Computed values

Within r²SCAN, a single nitrogen impurity atom in C₂TaTi (space group R3̄m) is found to have an E_sol(N_C) of -2.24 eV, an E_sol(N_C) at the solubility limit of 0.35 eV and a ΔV per N-for-C substitution of -1.0 Å^3.

A neutral Ga vacancy in Sc2GaTe (space group Cmcm) (Ga-rich) was studied in PBEsol, where its formation enthalpy equals 2.66 eV.

Within r²SCAN+rVV10, the (101̄2) surface of BaLiP (space group P6₃/mmc) is found to have a surface energy of 0.75 J/m².

Within r²SCAN, the (100) surface of Ge₂Hf₅Si₂ (space group Cmce) is found to have a r2SCAN molecular adsorption energy of H₂O of -1.15 eV.

B₁₄Cu₁₆GeSe₃₂Zn (space group I4̄) (without spin polarization) was studied in r²SCANh, where its volume equals 17.4 Å³/atom.

AgB₁₆Pt₁₅ (space group Cm) was studied in LDA, where its total magnetic moment per atom equals 0.00 μ_B/atom.

Within r²SCAN, monoclinic AlNbO4 (space group C2/m) is found to have an electron Fröhlich coupling constant α of 3.11, a large electron polaron binding energy of 300.2 meV, a hole Fröhlich coupling constant α of 4.37, a binding energy of the large hole polaron of 432.2 meV, a high-frequency dielectric constant ε_∞ used in the polaron model of 3.90 and a static dielectric constant ε_0 in the Fröhlich polaron model of 12.4.

In2AlP3 (space group I-4m2) was studied in r²SCAN+rVV10, where its volume equals 23.6 Å³/atom.

C40 NbSi₂ (space group P6₂22) was studied in OFR2, where its ρ_calc equals 5.69 g cm⁻³ and its DOS(E_F) equals 0.36 per eV per atom. In experiments on it, the density is 5.69 g/cm³.

Within r²SCAN+rVV10, the (310) surface of CePdBi (space group F-43m) is found to have a surface energy of 1.19 J/m².

The (11-1) surface of CuAuTe4 (space group P2/c) was studied in r²SCAN+rVV10, where its WF equals 5.06 eV.

Within r²SCAN, As₂Mn₂Sr (space group I4/mmm) is found to have a largest site-resolved magnetic moment of 3.88 μ_B, a saturation magnetisation μ_0M_s of 0.00 T and a ferromagnetic stabilization energy relative to the lowest competing magnetic order of -445 meV per magnetic atom. Experimentally, As2Mn2Sr (trigonal CaAl2Si2-type, P-3m1) has an ordered moment of 3.6 μB (for Mn, neutron diffraction).

Within r²SCAN, the (110) surface of B2 AgZn (remark: on (110), next to Ag and Zn) is found to have a r2SCAN E_act for H₂O_ads dissociation of 1.16 eV, an activation barrier E_a for dissociative adsorption of H₂O(g) calculated with the r2SCAN functional of 0.92 eV, a dissociative chemisorption energy of H₂O with fragments on neighbouring sites at the r²SCAN level of 0.12 eV and a DFT-r2SCAN transition-state energy for bond cleavage in H₂O of 0.922 eV.

BaN₃Re (space group C2/c) was studied in r²SCAN, where its volume equals 18.9 Å³/atom.

The (010) surface of La3Sn4 (space group Cmcm) was studied in RPBE, where its RPBE ΔE_ads(*O) equals -1.724 eV.

Within r²SCAN+U, the (100) surface of LuCrO3 (space group Pnma) (on: cation) is found to have an adsorption energy E_ads of CO on a surface metal or metalloid cation of -0.73 eV.

Within r²SCANh, Bi₈LuO₂₈Ta₄Y₃ (space group P2/m) is found to have a heat of formation of -2.45 eV atom⁻¹.

Cd₅Se₄Te (space group R3m) was studied in HSE06, where its theoretical band-gap energy equals 0.81 eV. In experiments on CdSe0.8Te0.2 (alloy, P63mc), the band gap is 1.56 eV (film, optical absorption).

Interstitial P in Ta3AlC2 (space group P63/mmc) was studied in r²SCAN, where its single-atom phosphorus binding energy in the host equals -2.73 eV, its effective volume of one added phosphorus atom equals 16.2 Å^3 and its net cell magnetic moment change ΔM for one added P atom equals 0.00 μ_B.

Bi5Os2O12 (space group C2/m) was studied in r²SCAN+rVV10, where its heat of formation equals -1.25 eV atom⁻¹.

ScIn15Te8Se16 (space group Cm) was studied in HSEsol, where its total magnetic moment per atom equals 0.00 μ_B/atom.

Within r²SCAN, Pt₂SbSc₅ (space group I4/mcm) is found to have a heat of formation of -1.04 eV atom⁻¹.

rock-salt SnTe (space group Fm3̄m) was studied in r²SCAN, where its bulk modulus K equals 44 GPa. In experiments on SnTe (Fm-3m), the bulk modulus is 43.5 GPa (cubic, 300 K).

O₅SiSn₃ (space group P2₁) was studied in the study of doping limits (r²SCAN, against HSE06's band edges), where its n-type Fermi-level limit below E_C equals 1.05 eV and its p-type Fermi-level pinning energy above the valence-band maximum equals 0.55 eV.